| Formula | Symmetry | Functional | E_f [eV atom⁻¹] | observed |
|---|---|---|---|---|
| BaAu2BiSb | P21/m | r2SCAN+rVV10 | -0.60 | - |
| EuAg4In8 | I4/mmm | DFT (r2SCAN) | -0.18 | - |
| La2TiZnSb2O2 | P-4m2 | DFT (r2SCAN) | -1.97 | - |
| RuC4O4 | Ibam | r2SCAN+rVV10 | -0.69 | Ru3(CO)12 (P21/c): formation enthalpy = -1920 kJ/mol (298 K, high-temperature microcalorimetry) |
| C8H18Cl3FeN2O6 | C2 | r2SCAN+U+rVV10 | -0.61 | - |
| ScAgZn4 | F-43m | DFT (r2SCAN) | -0.19 | - |
| La3MgAg4 | P4/mmm | DFT (r2SCAN) | -0.22 | - |
| SrZnPdF6 | P312 | DFT (r2SCAN) | -2.71 | - |
| Hf6MnSe2 | P-62m | DFT (r2SCAN) | -0.54 | - |
| CsTlTcCl6 | P-31c | r2SCAN+rVV10 | -1.40 | - |
| Sc4B3C4 | Cmmm | DFT (r2SCAN) | -0.68 | - |
| Sc6TiSe8 | Fm-3m | DFT (r2SCAN) | -1.82 | - |
| PbSnS2 | Pmc21 | r2SCAN+rVV10 | -0.60 | - |
| Y2Pt4Ga3 | Cmce | DFT (r2SCAN) | -1.10 | - |
| HfFeAl | Imma | DFT (r2SCAN) | -0.39 | - |
| Cu3B7O13Br | F-43c | DFT (r2SCAN) | -2.08 | - |